Calculated properties

With r2SCAN+D3(BJ)-ATM, we obtain for MgZn2Si3N6 in P31m a bulk modulus of 183 GPa.
With PW91, we obtain for Al substituting for Si (site 1 of 2) in Si3GeO8 in C2 (1 in 12) a total magnetic moment per cell of 1 Bohr magnetons and a highest spin magnetic moment among all atomic sites of 0.165 Bohr magnetons.
With GGA-PBEsol, we obtain for the (11-20) surface of B2CS in R3m (8.7 Å film) a VBM depth below vacuum of 4.75 eV.
Calculations on a neutral Hf vacancy (next to 6 P and 3 Ti) in Hf2Ti2P3 in R3 (28-atom cell, from the pure elements) with GGA-PBE yield an E_f of 2.11 eV.
In experiments on CsMn2P2 (I4/mmm), a = 4.098, c = 14.215 Å (diffraction). With GGA-PBEsol, we obtain for CsMn2P2 in #139 a cell parameter a of 3.754 Å and a unit cell dimension c of 14.47 Å.
When SnO (P4/nmm) is measured, the optical gap is 4.2 eV (nanostructure, 1 layer, electron energy-loss onset). Calculations on a sheet of SnO in Pmn21 (2 layers) with HSE06@PBE yield a calculated band gap of 2.90 eV.
With PET-OMat-S (machine-learned potential), we obtain for a neutral Sr-on-Zr antisite in Sr2ZrSnO6 in #87 (40-atom supercell, referenced to the pure elements) an E_f of 8.30 eV.
With GGA-PBE, we obtain for ordered W0.5Mo0.5 (010) in #65 (13.5 Å thin film) an electron work function of 4.62 eV.